Calculated properties

Q: What does HSE06 give for VPd6Au2 (C2/m) (+1.5% shear strain between [001] and [010])?
A: The mean density of states in a window of roughly ±0.2 eV centred on EF is 0.376 states/eV per atom, the spin polarization ratio near the Fermi energy is 20.41 % and the maximum spin magnetic moment on a single atom is 2.044 μB.

Task: estimate the vdW-DF3-opt1 result for C6H10ClNPbS2 (P-1) (remark: doubtful).
Answer: directionally averaged hole effective mass (harmonic mean) 2.846 m0

Q: What does LDA give for trigonal Na₂MoF₆ (P3̄1m) (biaxially strained by -0.75% in the (101̄0) plane)?
A: The magnetization M is 0.22 μB per atom.

Task: estimate the DD-RSH-CAM result for cubic Sr₂HfPtO₆ (Fm3̄m) (P = 2.5 GPa).
Answer: theoretical minimum direct energy gap 4.927 eV and median ħω of optical transitions 10.55 eV

Task: estimate the r2SCAN result for a nanosheet of SnMgSSe (strained +0.75% along both in-plane axes).
Answer: theoretical minimum direct energy gap 2.029 eV

Task: estimate the PBEsol result for monoclinic PbSr₄O₅ (C2/m).
Answer: average volume per atom 17.0 Å^3/atom

Q: What does vdW-DF give for rhombohedral Pb₇S₃Se₃Te (R3m) (remark: doubtful: it includes the strain energy of another functional's geometry)?
A: The ΔHf is -0.65 eV atom⁻¹.

Task: estimate the r2SCAN+D3(BJ) result for rhombohedral W₂S₃Se (R3m).
Answer: average volume per atom 18.6 Å^3/atom

Q: What does PET-MAD-S 1.6 (machine-learned potential) give for trigonal RbKGeF₆ (P312)?
A: The average volume per atom is 19.2 Å^3/atom.

Q: What does PBEsol give for tetragonal Rh₄CoPtAl₆ (P4/mmm)?
A: The average volume per atom is 13.0 Å^3/atom.

Task: estimate the PBEsol+SOC result for tetragonal UCoSb₂ (P4/nmm) (remark: not the ground state).
Answer: magnetization M 0.42 μB per atom

Task: estimate the r2SCAN result for hexagonal Sr₃Ni (P6₃22).
Answer: average volume per atom 41.1 Å^3/atom

Task: estimate the SevenNet-l3i5 (machine-learned potential) result for Co4Pd3Ni (Immm).
Answer: ΔHf 0.03 eV atom⁻¹

Q: What does MACE-MPA-0 (machine-learned potential) give for Sc2TaMn3 (P4/mmm) (remark: without LO-TO splitting)?
A: The highest optical phonon frequency at Γ is 196 cm^-1.

Q: What does SCAN+rVV10 give for monoclinic Cd₂V₃O₈ (C2/m)?
A: The magnetization M is 0.23 μB per atom.

Q: What does HSE06+D3 give for monoclinic Bi₂Te₃ (C2)?
A: The average volume per atom is 35.7 Å^3/atom.
Measurements on Bi2Te3 (R-3m) find a volume of 33.87 Å³/atom (diffraction).

Task: estimate the HSE06+D3(BJ) result for tetragonal SmS₂ (P4/nmm).
Answer: theoretical energy band gap 0.00 eV

Q: What does r2SCAN give for monoclinic CaIn₂SiO₆ (Cc) (biaxially strained by -3.6% in the (001) plane)?
A: The largest O–ligand distance in the first coordination shell is 2.486 Å and the lattice strain perpendicular to the (001) planes is 2.786 %.

Task: estimate the PBEsol+DMFT result for orthorhombic Fe₄PtNi (Cmmm) (biaxially strained by -1.6% in the (001) plane).
Answer: maximum long-time d-shell magnetic moment in the paramagnetic phase 1.883 μB, largest equal-time local magnetic moment of any d shell 2.436 μB and quasiparticle mass enhancement 1/Z 4.055

Q: What does PBEsol give for orthorhombic RhCo₃Ni₂ (Amm2) ((001)-plane biaxial strain: +2.4%, cell clamped out of plane)?
A: The nearest-neighbor distance averaged over all atoms is 2.503 Å, the shortest center-to-vertex distance in the Ni coordination polyhedron is 2.487 Å and the largest Ni–ligand distance in the first coordination shell is 2.653 Å.

Task: estimate the PBEsol result for GeSb2Se2Te2 (R-3m).
Answer: mean density of states in a window of roughly ±0.2 eV centred on EF 0.430 states/eV per atom

Task: estimate the PBEsol result for LiCoN (Pmn21) (+1.5% biaxial strain in the (010) plane).
Answer: 589 nm reflectivity 55.99 %, refractive index at 589 nm 3.140, imaginary refractive index (589 nm) 3.377, refractive index at 193 nm 1.621 and imaginary refractive index (193 nm) 1.597

Task: estimate the r2SCAN result for A15 Nb₃Ir.
Answer: average volume per atom 17.0 Å^3/atom
When it is measured, the volume is 16.92 Å³/atom (diffraction).

Task: estimate the PBEsol result for trigonal Sn₃Cd₃SSe₅ (P3m1) (using the Pb₃Cd₃SSe₅ cell parameters).
Answer: theoretical minimum direct energy gap 0.997 eV

Task: estimate the rVV10 result for monoclinic C₆H₉BrN₂Se₂ (C2/c).
Answer: lowest Γ-point phonon frequency excluding acoustic modes (imaginary reported as negative) 20.88 cm^-1

Task: estimate the r2SCAN+D3(BJ) result for rhombohedral SnS₂ (R3̄m) (-1.2% strain applied along the [11̄00] axis).
Answer: total energy per atom referenced to zero strain 1.333 meV atom⁻¹ and uniaxial stress σ (positive in tension) -1.514 GPa

Task: estimate the PBEsol result for Ba2NbMoO6 (Fm-3m) (at 10 GPa) (remark: not the ground state).
Answer: average volume per atom 12.6 Å^3/atom

Task: estimate the r2SCAN+D3(BJ) result for monoclinic C₇H₆As₂ (P2₁) (remark: doubtful).
Answer: directionally averaged hole effective mass (harmonic mean) 2.264 m0

Task: estimate the PBEsol result for RbCdCl3 (Pm-3m) (on the lattice of RbMnCl3).
Answer: longitudinal wave speed cL in a polycrystal 4.738 km/s, transverse elastic wave velocity in the polycrystal 2.245 km/s and Debye temperature (elastic) 259.6 K

Task: estimate the r2SCAN result for cubic TiFeNiZn (F4̄3m).
Answer: mean density of states in a window of roughly ±0.2 eV centred on EF 0.259 states/eV per atom and average Fermi velocity 2.620 10⁵ m/s

Q: What does SevenNet-0 (machine-learned potential) give for La4SnTeSe2 (I4/mmm)?
A: The average volume per atom is 31.9 Å^3/atom.

Task: estimate the rev-vdW-DF2 result for rhombohedral HgSbAs (R3m).
Answer: ΔHf 0.06 eV atom⁻¹